Calculated properties

We ran rSCAN on MgCdZn₃O₅ (space group Imm2) and found that its direction-averaged hole mass mh (harmonic mean) is 0.710 m0. When Sc2ZrInO (space group P4/mmm) is calculated with DFT-HSE06, the computed energy band gap is 0.00 eV. When Mg2PbGeN4 (space group Pmn21) is calculated with DFT-PBEsol, the computed energy band gap is 0.70 eV. We ran DFT (LDA) on PdNi (space group Pm-3m) (remark: doubtful; without LO-TO splitting) and found that its ω_max(Γ) is 240 cm⁻¹. We ran DFT (LDA) on CuGeP₂ (space group I4̄2d) (biaxial ε∥ = -1%, (001) plane) and found that its N(E) within ~0.2 eV of EF is 0.465 states/eV per atom, its strain energy per atom is 1.175 meV atom⁻¹ and its mean in-plane stress (negative in compression) is -1.016 GPa. We ran PET-OMAD-S (machine-learned potential) on Mg3SnSe4 (space group Cmmm) and found that its Hill shear modulus is 33.27 GPa, its Hill Young's modulus EH is 84.15 GPa, its Voigt-Reuss-Hill Poisson ratio ν_VRH is 0.265, its longitudinal wave velocity of the polycrystalline aggregate is 4.654 km s⁻¹, its polycrystalline shear wave velocity is 2.633 km s⁻¹ and its Debye characteristic temperature from elastic data is 311.4 K. When BaW₂O₆ (space group C2/m) is calculated with DFT-PBEsol, the Hill shear modulus is 42.18 GPa, the Hill Young's modulus EH is 111.5 GPa, the Voigt-Reuss-Hill Poisson ratio ν_VRH is 0.322, the longitudinal wave velocity of the polycrystalline aggregate is 4.645 km s⁻¹ and the polycrystalline shear wave velocity is 2.381 km s⁻¹. When SbN9 (space group R-3) (at 2 GPa) is calculated with r2SCAN+D3(BJ), the volume change is -7.946 %. When Zr₃PdZn₂ (space group P4mm) is calculated with vdW-DF2, the atomic volume is 20.2 Å³/atom. We ran DFT-HSE06 on YRh₂Sn (space group I4/mmm) and found that its atomic volume is 17.8 Å³/atom. When TiAg (P4/mmm) is measured, the volume is 17.17 Å³/atom (diffraction). We ran optB88-vdW on B11 TiAg (space group P4/nmm) and found that its atomic volume is 17.2 Å³/atom. We ran r2SCANh on CaMgVI₆ (space group P312) and found that its maximum local spin moment is 2.676 μ_B. When NbCr₂C₂ (space group R3̄m) (uniaxially strained by +1.5% along [11̄00]) is calculated with DFT-PBEsol, the N(E) within ~0.2 eV of EF is 0.922 states/eV per atom, the strain energy per atom is 2.764 meV atom⁻¹ and the uniaxial normal stress (compression negative) is 5.535 GPa. We ran r2SCAN+D3(BJ) on WTiS3Te (space group P3m1) and found that its N(E) within ~0.2 eV of EF is 0.415 states/eV per atom, its spin polarisation in the vicinity of the Fermi level is 28.06 % and its maximum local spin moment is 0.082 μ_B. We ran HSE06+D3(BJ) on CeHI2 (space group P63/mmc) (remark: doubtful) and found that its computed energy band gap is 3.24 eV. We ran DFT-r2SCAN on Pb₃CdS₄ (space group Pmmm) and found that its unit-cell edge length a is 4.109 Å, its b lattice parameter is 5.888 Å, its c lattice constant is 8.289 Å, its theoretical density is 7.139 g/cm3, its mean nearest-neighbor separation is 2.860 Å and its mean bond length at the S site for 6-fold coordination is 2.929 Å.